First-principles data

Compound	Symmetry	Case	Theory	Remark	Result	expt.
Hf3TiN4	Pmmm, no. 47	-	hybrid DFT (HSE06)	-	volume per atom 11 Å³ per atom	-
Y2InCu3O6	C2/m	-	DFT (PBEsol)	doubtful	harmonic mean of the directional hole effective masses 2.663 m_0	-
ScAlN2	Cmmm, no. 65	-	PET-OMAD-S (machine-learned potential)	-	volume per atom 10 Å³ per atom	-
1T-palladium diselenide	-	under 10 GPa	DFT (PBEsol)	-	lowest optical phonon frequency at Γ (imaginary shown as negative) 116.0 1/cm	-
HfZr2Se3Te3	P3m1, no. 156	under 4.5 GPa	MS-PBEl	-	calculated band gap 0.0 eV	-
MgIn2GeN4	Pm	-	DFT (LDA)	doubtful: it includes the strain energy of another functional's geometry	formation energy -0.4 eV/atom	-
TaAgAl	Imma, no. 74	-	hybrid DFT (HSE06)	-	DOS within ~0.2 eV of EF 0.399 states/eV per atom	-
L21 ZrPd2Al	-	+2% (001) biaxial strain	DFT (PBEsol)	-	DOS within ~0.2 eV of EF 0.681 states/eV per atom; Fermi-surface average of vF 3.870 10⁵ m/s; strain energy per atom 4.127 meV atom⁻¹; mean biaxial stress (tension positive) 2.254 GPa	-
YZr2N3	P-3m1	-	vdW-DF3-opt2	-	volume per atom 13 Å³ per atom	-
GeSiO4	Cmmm, no. 65	-	GW (G0W0@HSE06)	-	calculated smallest direct gap 6.593 eV	-
Sn2AlNbO6	Pmm2, no. 25	-	hybrid DFT (HSE06)	-	crystallographic density Dx 5.864 g/cm^3; mean nearest-neighbour distance 1.920 Å; cell parameter a 3.758 Å; lattice parameter b 7.606 Å; c 4.491 Å; ⟨d⟩ from the Sn site to its 11 NNs 2.767 Å	-
Ti8Mo2NiPt	I4/mmm, no. 139	-	MACE-MPA-0 (machine-learned potential)	doubtful: the cell is unstable against strain in DFT	incompressibility 146 GPa	-
Ta3Si	Pm-3m, no. 221	-	AM05	-	DOS within ~0.2 eV of EF 0.966 states/eV per atom; Fermi-surface average of vF 3.132 10⁵ m/s	-
MoNi2Zn	P4/mmm, no. 123	-	hybrid DFT (HSE06)	-	incompressibility 201 GPa	-
dimanganese phosphide (Mn2P)	I4/mcm, no. 140	+3.6% shear deformation between [001] and [110]	DFT (PBEsol)	-	calculated band gap 0.0 eV	unstrained Mn2P (P-62m): band gap 0 eV (a metal, no gap)
Sn4STe3	R-3m	+2% uniaxial strain along [11-20]	N12	-	lowest optical phonon frequency at Γ (imaginary shown as negative) -72.64 1/cm	-